DFT results

| Formula | Space group | System | Functional | Remark | Result | observed |
|---|---|---|---|---|---|---|
| RbK₃Cu₂As₂ | Pm | - | DFT-r2SCAN | - | lattice constant a 6.177 Å; lattice parameter b 5.908 Å; c 6.539 Å | - |
| Sn₄GeTe₅ | I4 | (1 0 0) surface, 9.8-Å-thick slab | HSE12 | - | ionization potential 4.65 eV | - |
| MgY₄Zn₂Al | R3̄m | point defect Sc(Y) (14-fold site), 1 out of 16 | r2SCAN+SOC | doubtful: it includes the strain energy of another functional's geometry | energy of substitution 0.19 eV | - |
| MnFe₂Al₃ | P4/mmm | - | N12 | - | density of states N(E) averaged over approximately EF ± 0.2 eV 1.001 states/eV per atom; spin polarization around the Fermi energy -61.97 %; maximum local spin moment 2.032 μB | - |
| Al₂C | P3̄m1 | point defect Pb(Al), 1 out of 18 | DFT-r2SCAN | - | density of states N(E) averaged over approximately EF ± 0.4 eV 0.130 states/eV per atom | - |
| K₂BaTa₃O₉ | P3̄m1 | point defect W(Ta) (site 2 of 2), 1 out of 6 | rMS-RPBEl | doubtful: it includes the strain energy of another functional's geometry | energy of substitution 2.94 eV | - |
| Hf3ZrTiSe9Cl | - | sheet, close pair | DFT-r2SCAN | - | density of states N(E) averaged over approximately EF ± 0.4 eV 0.360 states/eV per atom | - |
| Al5P4Sb | I-4 | neutral P interstitial, 40-atom cell | DD-r2SCANH | - | calculated largest Eg near the Fermi energy 1.148 eV; calculated energy separation between the highest filled and lowest empty states 1.148 eV; total magnetization of the cell 1 μB; maximum local spin moment 0.285 μB | - |
| MgZrPd | P31m | - | DFT-HSE06 | - | density of states N(E) averaged over approximately EF ± 0.4 eV 0.665 states/eV per atom | - |
| InSb2Se | R3m | sheet, 3 layers | HSE06+D3(BJ) | - | calculated VBM–CBM gap 0.00 eV | - |
| CaRh₄P₃ | P4/mmm | neutral point defect Va(P) (8-fold site), relative to the pure elements, supercell of 32 atoms | PET-OMat-S (machine-learned potential) | - | E_form 3.11 eV | - |
| BeZn₃S₄ | I4̄2m | (1 0 0) surface, 13.1-Å-thick slab | DFT-HSE06 | - | average nearest-neighbour interatomic distance 2.165 Å; extent of the slab's atomic coordinates along the surface normal 13.55 Å; minimum interatomic distance 2.011 Å | - |
| SrAg₂BiF₈ | P1̄ | neutral point defect Agᵢ, supercell size: 36 atoms | DFT-PBEsol | doubtful: the average over energy may be far from the value at the Fermi level itself, and can even change the other way | density of states N(E) averaged over approximately EF ± 0.4 eV 0.513 states/eV per atom | - |
| MgZn₅O₆ | C2/m | (1 0 0) surface, 12.8-Å-thick slab | DFT-r2SCAN | - | E_vac − E_CBM 3.57 eV | - |
| Nb₆MoCr | I4/mmm | - | SevenNet-0 (machine-learned potential) | - | formation enthalpy -0.01 eV per atom | - |
| Ti₂Al₃ | P4/m | - | DFT-PBEsol | - | bulk modulus B0 116 GPa | - |
| MgLaPd₂Al | P4/nmm | (1 0 0) surface, 8.5-Å-thick slab | HISS | - | work function 3.62 eV | - |
| rock-salt plutonium monoantimonide | - | - | PBEsol+SOC | - | density of states N(E) averaged over approximately EF ± 0.2 eV 3.462 states/eV per atom; maximum local spin moment 4.618 μB; magnitude of the largest atomic orbital magnetic moment 2.995 μB | ordered moment 0.75 μB (single crystal, for Pu, neutron diffraction) |
| Mn2GaGe | I4mm | - | DFT-PBEsol | - | density of states N(E) averaged over approximately EF ± 0.2 eV 0.651 states/eV per atom; Fermi velocity averaged over the Fermi surface 1.974 10⁵ m/s; GH 105.8 GPa; Hill Young's modulus EH 262.2 GPa; elastic constant C11 313.3 GPa; elastic constant C12 66.92 GPa | - |
| silver gallium telluride | P4̄m2 | point defect Mg(Ag), 1 out of 8 | DFT-HSE06 | - | calculated largest Eg near the Fermi energy 0.438 eV; calculated energy separation between the highest filled and lowest empty states 0.000 eV | undoped AgGaTe2 (chalcopyrite, I-42d): band gap 1.32 eV (298 K, direct) |
| Au3In5Sb | Imm2 | - | DFT-r2SCAN | - | calculated VBM–CBM gap 0.00 eV | - |
| FrCsH₂O₂ | Cm | - | DFT-r2SCAN | - | GH 10.41 GPa; Hill Young's modulus EH 26.76 GPa; mixing energy relative to FrHO and CsHO in the Cmc21 structure 1.394 meV/atom; isotropic Poisson ratio (VRH) 0.285; longitudinal wave speed cL in a polycrystal 2.487 km s⁻¹; polycrystalline transverse sound velocity 1.364 km s⁻¹ | - |
| Rb4K2Fe2O5 | Cm | In substituting for Fe (site 1 of 2), 1 in 4 | LDA+U | - | total magnetization of the cell 5 μB; maximum local spin moment 3.858 μB | - |
| Ga₂SeS | R3m | 2D form, 3-layer slab | PBEsol+D3(BJ)+SOC | - | calculated min. direct gap 1.451 eV | - |
| Mn5Si3-type Zr5Si3 | P63/mcm | Ba substituting for Zr (8-fold site), 1 in 20 | DFT-PBEsol | - | density of states N(E) averaged over approximately EF ± 0.4 eV 0.607 states/eV per atom | - |
| InAl₂NP₂ | Imm2 | - | DFT-r2SCAN | - | volume per atom 18.3 A^3/atom | - |
| La₂RhAu₃Zn₄ | P4̄m2 | neutral point defect Va(Au) (4-fold site), supercell size: 30 atoms | r2SCAN+SOC | - | density of states N(E) averaged over approximately EF ± 0.4 eV 0.565 states/eV per atom | - |
| Ba₅Bi₃O | Fmmm | - | DFT-HSE06 | - | calculated largest Eg near the Fermi energy 0.383 eV; calculated energy separation between the highest filled and lowest empty states 0.383 eV | - |
| ScSH | P-6m2 | (11-20) surface, 8.7 Å film | DFT-PBEsol | - | ionization potential 4.98 eV | - |
| Ag2SbF8 | C2/m | (010) surface, 7.7 Å film | BEEF-vdW | - | work function 7.63 eV | - |
| Ga₄AlSb₅ | I4̄m2 | point defect Te(Sb) (site 1 of 3), 1 out of 15 | optPBE-vdW | - | calculated energy separation between the highest filled and lowest empty states 0.000 eV | - |
| Cu2CdSiS4 | Pmn21 | Nb substituting for Si, 1 in 4 | SCAN+rVV10 | - | total magnetization of the cell 1 μB; maximum local spin moment 0.708 μB | - |